Simulation summary

LiScSb (P4/nmm, no. 129); r2SCAN; density 4.59 g cm⁻³; decomposition energy (negative if stable) 25 meV atom⁻¹; E_coh 3.58 eV atom⁻¹; DOS at the Fermi level 0.46 per eV per atom
CaZnSbH (P4/nmm, no. 129); r2SCAN+rVV10; density 4.99 g cm⁻³; decomposition energy (negative if stable) 39 meV atom⁻¹; E_coh 2.86 eV atom⁻¹
Rb₂S₅ (P2₁2₁2₁, no. 19); r2SCAN; theoretical bandgap energy 2.01 eV
Mg₃MnTe₄ (P4̄m2, no. 115); r2SCAN; bulk modulus K 38 GPa
rocksalt TiC, type: zinc blende; r2SCAN; relative energy of the zinc-blende phase 669 meV atom⁻¹
HfVF₆ (Fm3̄m, no. 225); PET-OMat corrected by r2SCAN, by classical dynamics; mean linear thermal expansivity α in the range 300–800 K -3.8 ppm/°C
HfZn (Pm3̄m, no. 221), (221) surface; r2SCAN; vacuum work function 4.00 eV
AgSb2F12 (P-1), (001) surface; r2SCAN+rVV10; surface formation energy 0.14 J m-2
Li₃N (P6/mmm, no. 191); diffusion Monte Carlo on cohesion (with LDA's fixed nodes, against r2SCAN); diffusion Monte Carlo correction to the cohesive energy 0.01 eV atom⁻¹
charge-disproportionated CaFeO₃; HSE06; total magnetic moment per atom 0.80 μB per atom
CaCTeO₅ (Pbca, no. 61); diffusion Monte Carlo on cohesion (with LDA's fixed nodes); DMC atomization energy per atom 5.06 eV atom⁻¹
SnTe (Pnma, no. 62); HSE06; theoretical bandgap energy 0.47 eV; vs lab value: SnTe (rock salt, Fm-3m): band gap = 0.18 eV